Computed values

## CaBiSe2Br (C2/m, no. 12)
r2SCAN results
formation energy from the elements: -1.38 eV per atom

## scheelite-type gadolinium arsenate
r²SCANh results
V/N: 12.0 Å³ per atom

## Ir7Pd2 (P-31m, no. 162)
HSE06 results
formation energy from the elements: 0.10 eV per atom

## NiPdSn2S6 (Cm, no. 8), at the lattice parameters of PdPtSn2S6
HSE06 results
calculated lowest direct band-gap energy E_dir: 2.336 eV

## Ca2HfTiO6 (I4/m, no. 87)
PBEsol results
V/N: 11.9 Å³ per atom

## B1 rubidium fluoride
AM05 results
calculated VBM–CBM gap: 5.65 eV
experiment: band gap = 10.4 eV

## Pb6S2SeTe3 (C2/m, no. 12), -0.75% biaxial strain parallel to (001)
WC results
V/N: 29.5 Å³ per atom

## In4Al2SbAs5 (P3m1, no. 156)
PBEsol results
remark: without LO-TO splitting
maximum zone-center phonon frequency (no LO-TO splitting): 341 1/cm

## Hg3WN4 (I-42m), +2% uniaxial strain along [001], other dimensions held
HSE06 results
calculated VBM–CBM gap: 0.73 eV

## Ca2LaRuO6 (P-1, no. 2)
HSE06 results
remark: doubtful
formation energy from the elements: -2.48 eV per atom

## PtVMoTe6 (Cm, no. 8)
HSE06 results
calculated VBM–CBM gap: 0.00 eV

## CuCoRhF6 (P312, no. 149), collinear up-up-down state
r2SCAN results
net magnetization: 0.11 μB/atom

## Ta3MoN2 (P3m1, no. 156), +1.5% biaxial strain parallel to (0001)
HSE06 results
calculated VBM–CBM gap: 0.00 eV

## hafnium nitride (P-62m, no. 189), -3% biaxial strain parallel to (0001)
PBEsol results
strain energy: 37.24 meV atom⁻¹
mean biaxial stress (tension positive): -15.94 GPa

## UMn2 (Imma, no. 74)
PBEsol results
V/N: 13.6 Å³ per atom
experiment: volume = 15.13 Å³/atom (diffraction)

## magnesium metastannate (P4mm, no. 99)
r²SCAN+rVV10 results
V/N: 13.5 Å³ per atom

## RbNaZnSe2 (C2/c, no. 15)
r2SCAN results
V/N: 28.8 Å³ per atom

## dicobalt carbide (Pbcn, no. 60), at the lattice parameters of Co2N
r²SCAN+rVV10 results
density of electronic states g(E) within roughly 0.4 eV on either side of the Fermi level: 1.105 states/eV per atom

## Sc2TiLaO6 (R3, no. 146)
r2SCAN results
formation energy from the elements: -3.59 eV per atom

## LiFeC2O6 (R-3, no. 148)
PBEsol+DMFT results
remark: not the ground state
maximum dynamically screened moment of a d shell in the paramagnetic state: 4.725 μB
largest instantaneous d-shell magnetic moment: 4.750 μB

## LiSnNO (Pmmn, no. 59)
PBEsol results
mass density: 6.053 g cm⁻³
⟨dNN⟩: 2.149 Å
unit-cell edge length a: 3.149 Å
lattice constant b: 4.303 Å
lattice constant c: 6.303 Å
average nearest-neighbor distance at the 6-coordinate Sn site: 2.165 Å

## Gd3SbO7 (Cmcm)
PBEsol results
mass density: 7.859 g cm⁻³
⟨dNN⟩: 2.111 Å
unit-cell edge length a: 7.466 Å
lattice constant b: 10.60 Å
lattice constant c: 7.536 Å
average nearest-neighbor distance at the 6-coordinate Sb site: 1.994 Å

## CsSe3 (P-1, no. 2), +0.8% strain applied along the [001] axis
r2SCAN results
unit-cell edge length a: 4.828 Å
lattice constant b: 9.965 Å
lattice constant c: 12.22 Å
mass density: 4.208 g cm⁻³
⟨dNN⟩: 2.685 Å
shortest bond length from Se to its first coordination sphere: 2.326 Å

## C8H6N2S6 (P21/c), at 0.5 GPa
mTASK results
average electron effective mass: 0.84 m_e